ordered Ga0.5Al0.5Bi [P3m1], (0001)-plane biaxial strain: +3%
functional: GGA-PBEsol
volume: 33.3 Å3/atom

wurtzite CdSe
functional: r2SCAN meta-GGA
volume: 28.9 Å3/atom
experiment: volume = 28.05 Å³/atom (diffraction)